| compound | space group | system | observed | theory | remark | result |
|---|---|---|---|---|---|---|
| tetragonal Ge2Y | I4_1/amd, tetragonal | - | - | PET-OMat-S (machine-learned potential) | - | formation energy -0.5 eV/atom |
| orthorhombic In8S2SeTe | Pmm2, orthorhombic | superlattice period 2 + 2 | - | HSE06 | - | formation energy -0.3 eV/atom |
| ZrTi2NiSi4 | Pm | - | - | r2SCAN | - | calculated band gap 0.0 eV |
| tetragonal GeS2 | I-42d, tetragonal | - | volume 22.88 Å³/atom (diffraction) | HSE06 | - | volume 25 Å³/atom |
| orthorhombic GeNiRuSiSr | Imm2, orthorhombic | superlattice period 1 + 1 | - | LDA | doubtful: it includes the strain energy of another functional's geometry | formation energy -0.6 eV/atom |
| MnNiN | P2/m | 1 + 1 superlattice | - | SevenNet-0 (machine-learned potential) | - | volume 10 Å³/atom |
| tetragonal Pt2Si | I4/mmm, tetragonal | - | formation enthalpy -213 kJ/mol (298 K) | SCAN | doubtful: it includes the strain energy of another functional's geometry | formation energy -0.9 eV/atom |
| tetragonal BaSe4SrTe2 | P-4, tetragonal | superlattice period 1 + 1 | - | r2SCAN | - | hole mass (harmonic mean over directions) 0.829 m_e |
| trigonal As4HgMg4Zn | P3m1, trigonal | superlattice period 2 + 2 | - | PET-OMat-S (machine-learned potential) | - | formation energy -0.4 eV/atom |
| tetragonal Mn3RhTi4 | P4/mmm, tetragonal | - | - | PET-OMat-S (machine-learned potential) | - | volume 14 Å³/atom |
| cubic CoCr2 | Fd-3m, cubic | - | - | SCAN | - | density of states within about 0.4 eV of the Fermi level 1.002 states/eV per atom |
| orthorhombic AsBaCo2Ga | Cmme, orthorhombic | superlattice period 2 + 2 | - | v2-sregTM | - | net magnetic moment 0.0 μB/atom |
| Ta4MoWFe2 | P4/mmm | 1 + 1 superlattice | - | PBEsol+DMFT | - | largest lasting moment of a d shell in the paramagnet 0.486 μB; largest instantaneous moment of a d shell 1.785 μB; mass enhancement of the quasiparticles 1.379 |
| Heusler AlFe2Ti | - | - | AlFe2Ti (phase not stated): saturation moment per atom 0.0275 μB (4.2 K) | r2SCAN | - | net magnetic moment 0.2 μB/atom |
| TaNbPt | Fmmm | - | - | r2SCAN | - | formation energy -0.5 eV/atom |
| monoclinic AlLaTe2 | Pm, monoclinic | - | - | PBEsol | - | formation energy -1.1 eV/atom |
| CoNiSi2 | P21/m | 1 + 1 superlattice | - | PET-OMat-S (machine-learned potential) | - | volume 12 Å³/atom |
| TiPt4 | R-3m | - | - | mBEEF | doubtful: it includes the strain energy of another functional's geometry | formation energy -0.4 eV/atom |
| monoclinic AlGaSSeTe | Cc, monoclinic | superlattice period 1 + 1 | - | PBEsol | - | hole mass (harmonic mean over directions) 0.605 m_e |
| Ag2ScInS4 | I-4 | 1 + 1 superlattice | - | PET-MAD-S 1.6 (machine-learned potential) | - | shear modulus (Hill average) 9.49 GPa; Young's modulus (Hill average) 26.91 GPa; highest zone-centre vibration of the computed cell 341.1 cm⁻¹; Poisson's ratio (Hill average) 0.417; longitudinal speed of sound in a polycrystal 3.951 km/s; transverse speed of sound in a polycrystal 1.488 km/s |
| hexagonal AsFrZn | P-6m2, hexagonal | - | - | PET-MAD-S 1.6 (machine-learned potential) | - | elastic constant C44 11.00 GPa; Poisson's ratio (Hill average) 0.263; longitudinal speed of sound in a polycrystal 3.143 km/s; transverse speed of sound in a polycrystal 1.783 km/s; elastic Debye temperature 185.6 K |
| tetragonal AsCr4P | P4/nmm, tetragonal | superlattice period 2 + 2 | - | HSE06 | not the ground state | calculated band gap 0.0 eV |
| tetragonal OSTe2U2 | P-4m2, tetragonal | superlattice period 1 + 1 | - | PBEsol | - | net magnetic moment 0.7 μB/atom |
| hexagonal B4MoNb | P6/mmm, hexagonal | superlattice period 2 + 2 | - | PBEsol+DMFT | - | largest lasting moment of a d shell in the paramagnet 0.150 μB; largest instantaneous moment of a d shell 1.748 μB; mass enhancement of the quasiparticles 1.104 |